DFT results

Task: estimate the PBE+D3(BJ) result for the rhombohedral aluminum carbide(11-20) surface (5.0 Å film).
Answer: ionization potential 4.64 eV

Task: estimate the HSE06@PBE result for the orthorhombic Al₃PSb₂(1 0 0) surface (No. 44) (8.4 Å film).
Answer: ionization potential 5.50 eV

Task: estimate the r2SCAN result for the (100) surface of Sc3Ga2N5 (C2/m) (18.0 Å film).
Answer: ionization potential 4.43 eV

Task: estimate the HSE06@PBE result for the orthorhombic In₂SeS(1 0 0) surface (No. 31) (4.1 Å film).
Answer: ionization potential 6.09 eV

Task: estimate the PBEsol result for an ultrathin sheet of GeBiAsSe₄ (remark: doubtful).
Answer: ionization potential 4.98 eV

Task: estimate the PBEsol result for the rhombohedral AlBN₂(11-20) surface (No. 160) (5.7 Å film).
Answer: ionization potential 5.33 eV

Task: estimate the r2SCAN result for the zinc-blende aluminum phosphide(1 1 0) surface (No. 216) (11.7 Å film).
Answer: ionization potential 6.00 eV

Experimentally, TiO2 (P42/mnm) has an ionisation energy of 7.36 eV (single crystal, (001) face, photoelectron spectroscopy).
Task: estimate the HSE06 result for the titanium dioxide-II(0 0 1) surface (No. 60) (9.8 Å film).
Answer: ionization potential 7.98 eV